Simulation summary

With band alignment in G0W0 (on r2SCAN's bands), we obtain for 1T-HfSe2(0001) an ionisation energy by G0W0 of 6.43 eV, an electron affinity by G0W0 of 5.11 eV, a margin for making hydrogen at pH 7 by G0W0 of -1.08 eV, a margin for making oxygen at pH 7 by G0W0 of 1.18 eV and a limiting margin for splitting neutral water by G0W0 at the most stable face of -1.08 eV.
With r2SCANh, we obtain for AgZn7In16O32 [P-43m] a calculated band gap of 0.89 eV.
Calculations on ordered Hf0.5Ti0.5Ru(101) [#123] with r2SCAN meta-GGA yield a surface energy of 2.80 J/m2.
With HSE06 hybrid DFT, we obtain for Ba3In2O6 [#139] a calculated least direct gap of 2.84 eV.
Calculations on zinc-blende ZnSe [F-43m] with r2SCAN+rVV10 yield a volume of 22.4 Å³/atom. Experiment gives it a volume of 22.55 Å³/atom (diffraction).
Calculations on Zn24Ga23AlO24N24 [#8] with HSE06 hybrid DFT yield a calculated band gap with spin-orbit coupling of 1.82 eV.
Calculations on Bi16Ni7TiO48 [#12] with r2SCAN+U yield a formation energy of -1.16 eV/atom.
Calculations on CoRh2Pb3 [#51] with r2SCAN meta-GGA yield a largest atomic moment of 1.66 μB, a magnetisation of 0.03 T, a size of the spin polarisation at Fermi level of 10 % and a lead of parallel spins over the best other order of -47 meV per magnetic atom.
Calculations on Gd4CCl5 [#12] with r2SCAN meta-GGA yield a volume of 24.3 Å³/atom.
Calculations on Co4Ga3Ge [#229] with r2SCAN meta-GGA yield a bulk modulus of 187 GPa.
Calculations on La2PS(10-14) [#166] with r2SCAN meta-GGA (remark: on (10−14), next to La and P) yield a barrier to splitting adsorbed H2 in r2SCAN of 1.29 eV, a barrier to splitting gaseous H2 in r2SCAN of 1.166 eV and a transition-state energy for splitting H2 in r2SCAN of 1.17 eV.
With r2SCAN meta-GGA, we obtain for ZnTi4N3 [#193] a density of 5.53 g/cm³, an energy above competing phases of 26 meV/atom, a cohesive energy of 5.86 eV/atom and a states at Fermi level of 0.51 per eV per atom.
With r2SCAN meta-GGA, we obtain for SrLuCuS3 [#63] a calculated band gap of 1.55 eV.
With r2SCAN meta-GGA, we obtain for Sr3Cu2Ge3 [#63] a formation energy of -0.51 eV/atom.
With HSE06, as a correction to r2SCAN+rVV10, we obtain for chalcopyrite LiInSe2(110) (atoms: as cut) an ionisation energy by HSE06 of 5.82 eV and an electron affinity by HSE06 of 3.11 eV.
With r2SCAN meta-GGA, we obtain for Na8Al6Si6O25 [#146] a density of 2.20 g/cm³, an energy above competing phases of 55 meV/atom and a cohesive energy of 5.72 eV/atom.
With r2SCAN meta-GGA, we obtain for Sc2AsTe [#166] a magnetic moment of 0.00 μB/atom.
With r2SCAN+U, we obtain for TiV3O9 [Cc] an energy of a vacancy of O in a face of 2.34 eV.
Calculations on 1T-ZrSe2 [#164] with r2SCAN+D4 yield a volume of 26.1 Å³/atom.
Calculations on FeSi4P4 [#1] with r2SCAN meta-GGA yield an electronic permittivity by r2SCAN of 14.65.
With r2SCAN meta-GGA, we obtain for CaAu2Si [#62] a mean energy of a set of vacancies of 0.85 eV.
Calculations on a neutral O vacancy in NaTbSi2O6 [P-1] (O-rich) with r2SCAN meta-GGA yield a formation energy of 5.70 eV.
Calculations on Ag24P7NSe32 [#8] with r2SCANh yield a calculated band gap with spin-orbit coupling of 0.96 eV, a density of 5.75 g/cm³ and an energy above competing phases of 58 meV/atom.
With r2SCAN meta-GGA, we obtain for Hf15ReO32(1-11) [#1] a surface energy of 1.58 J/m2.
With r2SCAN meta-GGA, we obtain for Ti3Ta2C4(31-2) [#12] (remark: on (31−2), with the saddle 0.41 eV below the gas) a barrier to splitting gaseous H2O in r2SCAN of 0.00 eV.
Calculations on wurtsalt ZnZrN2 [P3m1] with r2SCAN meta-GGA yield a binding energy of a hydrogen-like donor of 49.8 meV, an orbital radius of a hydrogen-like donor of 4.37 Å and a static permittivity that screens a point charge of 33.1.
Calculations on TiSnO4(100) [#65] with r2SCAN+rVV10 yield a surface energy of 1.54 J/m2.
Calculations on zircon ScVO4 with DD-r2SCANH yield a calculated band gap of 4.89 eV. When it is measured, the optical gap is 3.49 eV (77 K, lowest band of the luminescence excitation spectrum).
With G0W0 with the Bethe-Salpeter equation (from r2SCAN), we obtain for NaAcS2 [#141] an energy of the lowest direct exciton by G0W0 and the Bethe-Salpeter equation of 4.09 eV.
With r2SCAN meta-GGA, we obtain for G-phase MnAl12 a density of 3.03 g/cm³, an energy above competing phases of 3 meV/atom, a cohesive energy of 3.63 eV/atom and a states at Fermi level of 0.29 per eV per atom.
Calculations on Mg5GaSn(10-1) [#12] with RPBE yield an adsorption energy of H by RPBE of -0.26 eV.
With r2SCAN meta-GGA, we obtain for GdBiSe3 [R3m] a density of 6.67 g/cm³, an energy above competing phases of 39 meV/atom and a cohesive energy of 4.03 eV/atom.